First-principles data

formula & space group & case & theory & bulk modulus K [GPa] & experiment \\
\hline
C & Fd-3m & - & MACE-MPA-0 (machine-learned potential) & 359 & bulk modulus = 442 GPa (diamond, ultrasonic measurement) \\
V2ZrTi2N5 & Cm & - & PET-OMat-S (machine-learned potential) & 246 & - \\
La₂FeAl₈ & P4/mmm & - & MACE-MPA-0 (machine-learned potential) & 74 & - \\
ordered Cd₀.₅Zn₀.₅Te & P3m1 & - & PET-OMAD-S (machine-learned potential) & 43 & - \\
NaCl-type BaSe & - & - & WC & 40 & bulk modulus = 39.6 GPa (298 K, isothermal) \\
Li₂PtH₄ & I4/mmm & - & PBE & 30 & - \\
B1 ScP & - & - & MACE-MPA-0 (machine-learned potential) & 102 & - \\
PbSe & Fm3̄m & at the lattice parameters of PbS & LDA & 89 & unstrained PbSe (Fm-3m): bulk modulus = 54.1 GPa \\
Pd₆SnGeSi & P6̄ & - & MACE-MPA-0 (machine-learned potential) & 137 & - \\
cubic SrSnO₃ & Pm3̄m & - & PBE & 142 & - \\
Pt₅RuGe₂Si & Pm & - & MACE-MPA-0 (machine-learned potential) & 173 & - \\
TiSnSSe₃ & P3m1 & - & SevenNet-l3i5+D3(BJ) (machine-learned potential) & 37 & - \\